Calculated properties

NaBO2 (I-42d) by SCAN+rVV10 -> average volume per atom 8 A^3/atom; vs observed: NaBO2 (R-3c): volume 11.08 Å³/atom (diffraction)
RhPd (#187) by r2SCAN meta-GGA (remark: doubtful: a missing or small moment may come from starting with too little spin, or none) -> average volume per atom 14 A^3/atom
Sr2SnS4 (#40) by HISS -> average volume per atom 27 A^3/atom; vs observed: volume 26.61 Å³/atom (diffraction)
Pt2CuAl6 (#164) by optB88-vdW -> average volume per atom 17 A^3/atom
Ir2RhAl3 (#65) by HSE06 hybrid DFT -> average volume per atom 13 A^3/atom
YTiIrZn (#216) by r2SCAN-L -> average volume per atom 18 A^3/atom
zircon-type YVO4 by SG4 -> average volume per atom 13 A^3/atom; vs observed: volume 13.28 Å³/atom (diffraction)
Ta3AlC2 (P63/mmc), at 8 GPa by DFT (PBEsol) -> average volume per atom 13 A^3/atom; vs observed: Ta3AlC2 (P63/mmc) at ambient pressure: volume 13.32 Å³/atom (293 K, diffraction)
Ga4PAsSb2 (#25) by HISS+SOC -> average volume per atom 25 A^3/atom
CsBiS2 (#160) by vdW-DF2 -> average volume per atom 33 A^3/atom
In2O3 (#60), +4.5% biaxial strain in the (001) plane by DFT (PBEsol) -> average volume per atom 13 A^3/atom; vs observed: unstrained In2O3 (R-3c): volume 12.61 Å³/atom (diffraction)
HfTa2Pt2S10 (#12) by r2SCAN+D3(BJ) -> average volume per atom 20 A^3/atom
HfSn2O6 (#162) by r2SCAN meta-GGA -> average volume per atom 12 A^3/atom
TaNbCu2Si4 (P4mm) by WC -> average volume per atom 14 A^3/atom
SrAl2C2 (#164), +1% biaxial strain in the (0001) plane by PET-OMat-S (machine-learned potential) -> average volume per atom 15 A^3/atom
Au3InAl2 (#123) by HSE12s -> average volume per atom 18 A^3/atom